Calculated properties

compound; symmetry; case; functional; remark; result; expt.
chalcopyrite ZGP; -; -; HSE06@PBE; -; "calculated maximum bandgap in the neighbourhood of the Fermi energy 1.873 eV; calculated HOMO-LUMO gap 1.873 eV"; band gap 2.0 eV (single crystal, absorption edge and electroreflectance)
rock-salt ZnO; Fm-3m; neutral O vacancy, 32-atom cell; HSE06@PBE; -; "calculated maximum bandgap in the neighbourhood of the Fermi energy 1.958 eV; calculated HOMO-LUMO gap 1.958 eV"; undoped ZnO (hexagonal): band gap 3.2 eV (300 K, direct)
InAl2P2As; P3m1; -; r2SCAN; -; "calculated maximum bandgap in the neighbourhood of the Fermi energy 1.701 eV; calculated HOMO-LUMO gap 1.701 eV"; -
Ba2ZrSnO6; P4/mmm; In_Zr, substituted fraction x = 1/4; LDA; -; "calculated maximum bandgap in the neighbourhood of the Fermi energy 3.116 eV; calculated HOMO-LUMO gap 0.000 eV"; undoped BaZr0.5Sn0.5O3 (alloy, Pm-3m): band gap 4.2 eV (UV-vis diffuse reflectance at room temperature)
ScLaBiAlO6; R3; Sn_Al, substituted fraction x = 1/4; r2SCAN; -; "calculated maximum bandgap in the neighbourhood of the Fermi energy 2.613 eV; calculated HOMO-LUMO gap 0.000 eV"; -
LiH; R-3m; under -2.4% of biaxial strain in the (111) plane; HSE06; -; "calculated maximum bandgap in the neighbourhood of the Fermi energy 3.970 eV; calculated HOMO-LUMO gap 3.970 eV"; -
Ga4SnSiO10; Amm2; N_O (site 2 of 6), 3.33% N doping; HSE06@PBE; doubtful; calculated maximum bandgap in the neighbourhood of the Fermi energy 2.523 eV; -
MgCd3Zn4O8; P3m1; V_O^{×} (site 7 of 8), cell size N_atoms = 48; PBE; -; "calculated maximum bandgap in the neighbourhood of the Fermi energy 0.335 eV; calculated HOMO-LUMO gap 0.335 eV"; -
Mg6S5Se; P3m1; As_Se, substituted fraction x = 1/4; HSE06; doubtful; "calculated maximum bandgap in the neighbourhood of the Fermi energy 2.115 eV; M_tot per cell 1 Bohr magnetons; largest on-site spin moment 0.353 Bohr magnetons"; -
boron subphosphide; R-3m; -; LDA; -; "calculated maximum bandgap in the neighbourhood of the Fermi energy 2.439 eV; calculated HOMO-LUMO gap 2.439 eV"; band gap 3.4 eV (rhombohedral, 298 K, indirect)
magnesium diselenite; Pbcn; -; PBE0; -; "calculated maximum bandgap in the neighbourhood of the Fermi energy 5.118 eV; calculated HOMO-LUMO gap 5.118 eV"; -
Al4SnO8; C2/m; Cl_O (next to 4 Al), substituted fraction x = 1/24; PBE; -; "calculated maximum bandgap in the neighbourhood of the Fermi energy 2.998 eV; calculated HOMO-LUMO gap 0.000 eV"; -
Ga2AlP3; P3m1; V_P^{×} (next to 3 Al and 1 Ga), cell size N_atoms = 24; PBEsol; doubtful: the moment doesn't fit the electron count, so bands are partly filled on this k-mesh; "calculated maximum bandgap in the neighbourhood of the Fermi energy 0.461 eV; calculated HOMO-LUMO gap 0.000 eV"; -
Li2TaNbO6; R3; Mo substituting for Ta, 1 in 4; PBEsol; -; "calculated maximum bandgap in the neighbourhood of the Fermi energy 2.506 eV; calculated HOMO-LUMO gap 0.000 eV"; -
WMoS4; R3m; -; PBE+D3(BJ); -; "calculated maximum bandgap in the neighbourhood of the Fermi energy 0.799 eV; calculated HOMO-LUMO gap 0.799 eV"; Mo0.5W0.5S2 (R3m): optical gap 1.87 eV (nanostructure, 1 layer, 295 K, reflectance contrast)
Al3PAs2; Cm; -; PBE+D3; -; "calculated maximum bandgap in the neighbourhood of the Fermi energy 1.450 eV; calculated HOMO-LUMO gap 1.450 eV"; -
HfZrSi2O8; I-4m2; -; HSE06@PBE; -; "calculated maximum bandgap in the neighbourhood of the Fermi energy 6.828 eV; calculated HOMO-LUMO gap 6.828 eV"; -
Mg2Zn3O5; Cm; -; r2SCAN; -; "calculated maximum bandgap in the neighbourhood of the Fermi energy 2.091 eV; calculated HOMO-LUMO gap 2.091 eV"; Zn0.6Mg0.4O (alloy, wurtzite, P63mc): optical gap 4.35 eV (film, 298 K, approximate, excitonic absorption edge, barrier layers, optical transmittance)
SnGeO4; I-4m2; Sn_Ge^{×}, cell size N_atoms = 30; PW91; -; "calculated maximum bandgap in the neighbourhood of the Fermi energy 1.192 eV; calculated HOMO-LUMO gap 1.192 eV"; -
silicon dioxide; P6322; N_O (site 2 of 2), substituted fraction x = 1/24; r2SCAN; -; "calculated maximum bandgap in the neighbourhood of the Fermi energy 4.736 eV; calculated HOMO-LUMO gap 0.000 eV"; undoped SiO2 (phase not stated): band gap 9.0 eV (300 K)
YScNb2O8; P2; V_Nb^{×} (4-fold site), cell size N_atoms = 24; PBEsol; -; "calculated maximum bandgap in the neighbourhood of the Fermi energy 2.281 eV; calculated HOMO-LUMO gap 0.000 eV"; -
Mg4SnSiO8; F-43m; Cd_Mg, substituted fraction x = 1/8; PBE0@PBE; -; "calculated maximum bandgap in the neighbourhood of the Fermi energy 4.627 eV; calculated HOMO-LUMO gap 4.627 eV"; -
ilmenite-type magnesium metastannate; R-3; In_Sn, substituted fraction x = 1/8; r2SCAN+rVV10; -; "calculated maximum bandgap in the neighbourhood of the Fermi energy 3.213 eV; calculated HOMO-LUMO gap 0.000 eV"; MgSnO3 (phase not stated): optical gap 3.38 eV (film, direct allowed, spray-deposited from 1:1 Mg:Sn solution, annealed at 500 C, Tauc plot)
SnGeSiN4; P21/m; Si_Ge^{×}, cell size N_atoms = 28; PBEsol; -; "calculated maximum bandgap in the neighbourhood of the Fermi energy 1.893 eV; calculated HOMO-LUMO gap 1.893 eV"; -
CuAu-ordered GaAlAs2; P-4m2; As_i^{×}, cell size N_atoms = 32; PBE; -; "calculated maximum bandgap in the neighbourhood of the Fermi energy 0.571 eV; calculated HOMO-LUMO gap 0.000 eV"; -
PbSnSSe; R3m; neutral Se-on-Sn antisite, 28-atom cell; PBE0@PBE; -; "calculated maximum bandgap in the neighbourhood of the Fermi energy 1.303 eV; calculated HOMO-LUMO gap 1.303 eV"; -
willemite-II Si3N4; I-43d; Sb substituting for Si, 16.7% Sb; RPBE; -; "calculated maximum bandgap in the neighbourhood of the Fermi energy 1.657 eV; calculated HOMO-LUMO gap 0.000 eV"; undoped Si3N4 (amorphous): band gap 5.0 eV (stoichiometric)
MgTa2O6; P42/mnm; Nb substituting for Ta, 1 in 8; HSE06@PBE; -; "calculated maximum bandgap in the neighbourhood of the Fermi energy 4.542 eV; calculated HOMO-LUMO gap 4.542 eV"; undoped MgTa2O6 (P42/mnm): band gap 4.28 eV (absorption edge in optical transmission)
Bi2Sb4Se3Te6; -; Sn_Sb (site 1 of 2) in a sheet, 25% Sn doping; PBE; -; "calculated maximum bandgap in the neighbourhood of the Fermi energy 0.426 eV; calculated HOMO-LUMO gap 0.000 eV"; -
FePI; Pmn21; Cu_i^{×}, cell size N_atoms = 24; LDA; -; "calculated maximum bandgap in the neighbourhood of the Fermi energy 0.259 eV; calculated HOMO-LUMO gap 0.000 eV"; -
manganese monoxide; R-3m; V_O^{×}, cell size N_atoms = 28; HSE06; -; "calculated maximum bandgap in the neighbourhood of the Fermi energy 2.438 eV; calculated HOMO-LUMO gap 2.438 eV; M_tot per cell 0.000 Bohr magnetons; largest on-site spin moment 4.523 Bohr magnetons"; undoped MnO (Fm-3m): band gap 3.6 eV
GaB2Al3N6; P31m; Hg substituting for B, 25% Hg; revTPSS; -; "calculated maximum bandgap in the neighbourhood of the Fermi energy 2.008 eV; calculated HOMO-LUMO gap 0.000 eV"; -